SbF3 (No. 173)
functional: r2SCAN+rVV10
V/N: 16.6 Å³/atom
experimental value: SbF3 (Ama2): volume = 16.76 Å³/atom (diffraction)

LaTiO2N (No. 46)
functional: DFT-HSE06
V/N: 12.2 Å³/atom

ScGa3O3N2 (P63/mmc)
functional: DFT-HSE06
V/N: 11.2 Å³/atom

Li4Be3Si2 (P-6m2)
functional: DFT-r2SCAN
V/N: 12.4 Å³/atom

lithium niobium telluride (Li7NbTe2) (No. 129)
functional: DFT-r2SCAN
V/N: 21.8 Å³/atom

ZrSCl (No. 59)
functional: DFT-PBEsol
V/N: 22.8 Å³/atom

Cs2Zr2O5 (C2/m)
functional: r2SCAN+rVV10
V/N: 20.3 Å³/atom

molybdenum sulfide (MoS2) (No. 187)
functional: r2SCAN+D4
V/N: 19.8 Å³/atom
experimental value: MoS2 (R3m): volume = 17.73 Å³/atom (diffraction)

Hf5Ge3C (No. 193)
functional: r2SCAN+rVV10
V/N: 16.9 Å³/atom

sodium aluminum tin selenide (NaAlSnSe4) (No. 82)
functional: r2SCAN+rVV10
V/N: 28.7 Å³/atom

Ce-Lu-Co compound CeLuCo4 (No. 216)
functional: DFT-r2SCAN
V/N: 14.9 Å³/atom

tantalum nickel hydride (Ta2Ni2H3) (No. 26)
functional: DFT-r2SCAN
V/N: 9.2 Å³/atom

HfZrSe2S4 (Pm)
functional: r2SCAN+D4
V/N: 21.8 Å³/atom

K5InB6O12 (No. 5)
functional: DFT-r2SCAN
V/N: 14.6 Å³/atom

AsOBr (No. 4)
functional: r2SCAN+rVV10
V/N: 23.5 Å³/atom

Zr2SiAsTe2 (No. 115)
functional: r2SCAN+rVV10
V/N: 23.3 Å³/atom

sodium strontium nitride (NaSr3N) (No. 194)
functional: r2SCAN+rVV10
V/N: 36.4 Å³/atom

Ba3SiS (No. 221)
functional: DFT-r2SCAN
V/N: 41.9 Å³/atom

Pt-Ga compound PtGa4 (No. 123)
functional: DFT-r2SCAN
V/N: 19.1 Å³/atom

K2MgH2F2 (No. 139)
functional: r2SCAN+rVV10
V/N: 15.3 Å³/atom

Lu-Au compound LuAu3 (No. 139)
functional: DFT-r2SCAN
V/N: 19.1 Å³/atom

cesium tin fluoride (CsSnF3) (No. 160)
functional: DFT (LDA)
V/N: 20.2 Å³/atom
experimental value: CsSnF3 (P21/c): volume = 22.72 Å³/atom (296 K, diffraction)

Ti5Ru6Sb3 (R3m)
functional: DFT-r2SCAN
V/N: 16.8 Å³/atom

ThCd3 (P63/mmc)
functional: DFT-r2SCAN
V/N: 24.8 Å³/atom